| Formula | Symmetry | System | Method | Remark | Volume [Å³/atom] | measured |
|---|---|---|---|---|---|---|
| Pb₅SnS₅Se | P3m1 | - | DFT (LDA) | - | 25.6 | - |
| ordered Na₀.₈Li₀.₂I | Immm | - | DFT-PBEsol | - | 31.4 | - |
| Na6O2S | P-31m | - | DFT (LDA) | - | 19.1 | - |
| ZrOsSi | P-62m | - | DFT-r2SCAN | - | 15.9 | - |
| Lu₄Al₃N₇ | R3m | - | HISS | - | 11.1 | - |
| barium metaniobate | C2/m | - | HISS | - | 15.5 | BaNb2O6 (P21/c): volume 13.86 Å³/atom (diffraction) |
| dicopper tin trisulfide | Imm2 | at 12 GPa | HSE03 | - | 17.9 | Cu2SnS3 (Cc) at ambient pressure: volume 20.06 Å³/atom (293 K, diffraction) |
| Sr₂TiRuO₆ | I4/m | at 10 GPa | SevenNet-l3i5 (machine-learned potential) | - | 11.7 | - |
| open-framework elemental silicon (Si24) | Cmcm | +0.8% uniaxial strain along [010] | SevenNet-l3i5 (machine-learned potential) | - | 22.1 | unstrained Si (Fd-3m): volume 20.02 Å³/atom (diffraction) |
| NbRhSb | F4̄3m | - | DFT-PBEsol | - | 19.3 | - |
| CaYSn2 | Amm2 | - | TPSS | - | 28.5 | - |
| CuInSn | F4̄3m | - | DFT-r2SCAN | - | 21.3 | - |
| Ni₂CuAgC₈N₈ | Amm2 | - | r2SCAN+rVV10 | - | 15.2 | - |
| ordered AlTe₀.₅Se₀.₅ | C2 | - | DFT (LDA) | - | 21.7 | - |
| Pb2Sn2HgSe5 | Cm | - | BEEF-vdW | - | 30.3 | - |
| VPt₂Se₄Te₂ | C2/m | - | rVV10 | - | 23.8 | - |
| ZnPb3S2Se2 | Pmm2 | - | DFT-r2SCAN | - | 26.4 | - |
| In₃BN₄ | P4̄3m | - | DFT-r2SCAN | - | 12.5 | - |
| SnPbGeTe3 | Cc | - | DFT-PBEsol | - | 30.4 | - |
| ordered Sn₀.₃₇₅Ge₀.₂₅Si₀.₃₇₅ | P3m1 | at 2 GPa | OFR2 | - | 24.8 | - |
| Cu2ZnSnSeTe3 | Cm | +1% biaxial strain in the (001) plane | DFT-HSE06 | - | 27.8 | - |
| BeZn₄SSe₄ | R3m | - | r2SCAN+SOC | - | 21.0 | - |
| Sr6Ca2N4Se | R3m | - | DFT-r2SCAN | - | 26.8 | - |
| Mg₂La₂Pd | I4/mmm | - | DFT-PBEsol | - | 26.2 | - |
| Mg₂Cd₃STe₄ | R3m | - | rev-vdW-DF2 | - | 33.3 | - |
| Sc₃C₂ | P3̄m1 | - | MS1 | - | 17.0 | - |
| EuFeGe3 | I4mm | - | SevenNet-l3i5 (machine-learned potential) | - | 18.8 | - |
| Zr₂TaSiC₄ | P3m1 | +1.5% biaxial strain in the (11-20) plane | DFT-r2SCAN | - | 14.6 | - |
| V₂CrW₃Pt₆ | C2/m | - | HISS | not the ground state; doubtful | 14.9 | - |
| HfRuI6 | P-31m | -1.5% biaxial strain in the (0001) plane | HSE06+D3 | - | 36.9 | - |
| Zr₄C₂TeSe | P6̄m2 | - | HISS | - | 17.0 | - |
| ZrScSb | P4/nmm | - | DFT-HSE06 | - | 22.2 | - |